{"formula": "AlB2P2As", "sg": "I-4m2", "xc": "r2SCAN-L", "theoretical bandgap [eV]": 0.94}
{"formula": "Be2Sn2P3As", "sg": "C2, No. 5", "xc": "HSE06 hybrid DFT", "theoretical bandgap [eV]": 1.47}
{"formula": "HfTaCSb", "sg": "P63mc, No. 186", "xc": "DFT (PBEsol)", "resistivity ρ at 300 K [μΩ cm]": 22.4}
{"formula": "NiAs-type MgS", "sg": "P63/mmc", "xc": "r2SCAN+D4", "mean electronic dielectric constant ε_∞": 4.937, "long-wavelength refractive index n_∞ averaged over polarisation directions": 2.222, "double refraction (n_e − n_o)": 0.004, "observed": "MgS (Fm-3m): refractive index 2.271 (at 589 nm, 298 K); MgS (rock salt, Fm-3m): electronic permittivity 5.1"}
{"formula": "CdZn3S4", "sg": "Amm2, No. 38", "xc": "WC", "theoretical smallest direct gap [eV]": 1.518, "observed": "Cd0.25Zn0.75S (alloy, P63mc): band gap 3.2 eV (film, optical absorption)"}
{"formula": "B2CSe", "sg": "I-42d", "xc": "DFT (PBEsol)", "incompressibility [GPa]": 200}
{"formula": "InAlN2", "sg": "I-42d, No. 122", "case": "uniaxial strain ε = -1% along [001]", "xc": "AM05", "theoretical smallest direct gap [eV]": 1.408, "observed": "Al0.5In0.5N (alloy, wurtzite, P63mc): optical gap 2.56 eV (film, sputtered on sapphire, degenerate n-type 10^20-10^21 cm-3, Burstein-Moss shifted)"}
{"formula": "Mn4Zn3GaGe4", "sg": "Amm2", "xc": "PBEsol+DMFT", "largest lasting magnetic moment of any d shell in the paramagnetic regime [Bohr magnetons]": 2.398, "largest instantaneous d-electron local moment [Bohr magnetons]": 2.864}
{"formula": "Y2AuAg3", "sg": "P4mm", "xc": "DFT (PBEsol)", "mean atomic volume [A^3/atom]": 20.4}
{"formula": "Sr2Cu2InSi", "sg": "P4mm", "xc": "vdW-DF2", "mean atomic volume [A^3/atom]": 26.2}
{"formula": "Al2PSb", "sg": "Pmc21", "case": "-1.2% uniaxial strain along [001]", "xc": "HISS", "theoretical smallest direct gap [eV]": 1.717}
{"formula": "CsInS2", "sg": "C2/c, No. 15", "xc": "HSE06 hybrid DFT", "theoretical bandgap [eV]": 3.52}
{"formula": "ZrIr2SSe5", "sg": "Cm, No. 8", "xc": "r2SCAN+rVV10", "remark": "without LO-TO splitting", "top zone-centre optical mode [cm⁻¹]": 340}
{"formula": "IrPS", "sg": "Pmn21", "xc": "r2SCAN meta-GGA", "conduction-band effective mass [m_e]": 0.48}
{"formula": "LaScIn2O6", "sg": "R-3, No. 148", "case": "uniaxial strain ε = +1.6% along [11-20]", "xc": "r2SCAN meta-GGA", "mean strain normal to the load axis [%]": -0.475}
{"formula": "PtPd3Mn4", "sg": "I4/mmm, No. 139", "case": "uniaxial strain ε = -3.6% along [100]", "xc": "r2SCAN meta-GGA", "remark": "doubtful", "ΔE vs. the undeformed cell [meV atom⁻¹]": 8.427}
{"formula": "Ni2AuAg", "sg": "Fm-3m", "xc": "LAK", "density of states within about 0.2 eV of the Fermi energy [states/eV per atom]": 1.198, "Fermi velocity averaged over the Fermi surface [10⁵ m/s]": 2.495, "spin polarization near E_F [%]": -74.68, "maximum site-projected spin moment [Bohr magnetons]": 0.658}
{"formula": "ScZnAlO4", "sg": "R3m, No. 160", "case": "uniaxial strain ε = -1.2% along [0001]", "xc": "DFT (PBEsol)", "ΔE vs. the undeformed cell [meV atom⁻¹]": 1.159, "longitudinal stress in uniaxial tension (+) or compression (−) [GPa]": -2.674}
{"formula": "SnGeTiO6", "sg": "P312, No. 149", "xc": "HSE06 hybrid DFT", "mean atomic volume [A^3/atom]": 10.4}
{"formula": "Mg2CdHgTe4", "sg": "P3m1, No. 156", "case": "+1% isotropic strain within the (0001) plane", "xc": "WC", "mean atomic volume [A^3/atom]": 34.2}
{"formula": "VBiO5", "sg": "C2/c, No. 15", "case": "biaxially strained by +1.5% in the (001) plane, cell otherwise fixed", "xc": "r2SCAN meta-GGA", "lowest optical phonon frequency at Γ (imaginary shown as negative) [cm⁻¹]": 41.25}
{"formula": "GaAl3P2Bi2", "sg": "R3m, No. 160", "xc": "r2SCAN meta-GGA", "mean atomic volume [A^3/atom]": 25.9}
{"formula": "BaCd2", "sg": "Fd-3m, No. 227", "xc": "SevenNet-0 (machine-learned potential)", "incompressibility [GPa]": 27}
{"formula": "SnVS3Se", "sg": "P3m1, No. 156", "xc": "r2SCAN+rVV10", "theoretical density [g/cc]": 4.504, "mean nearest-neighbor separation [Å]": 2.501, "unit cell dimension a [Å]": 3.539, "unit-cell edge length c [Å]": 11.72, "V-site bond length averaged over the 6 nearest neighbours [Å]": 2.427}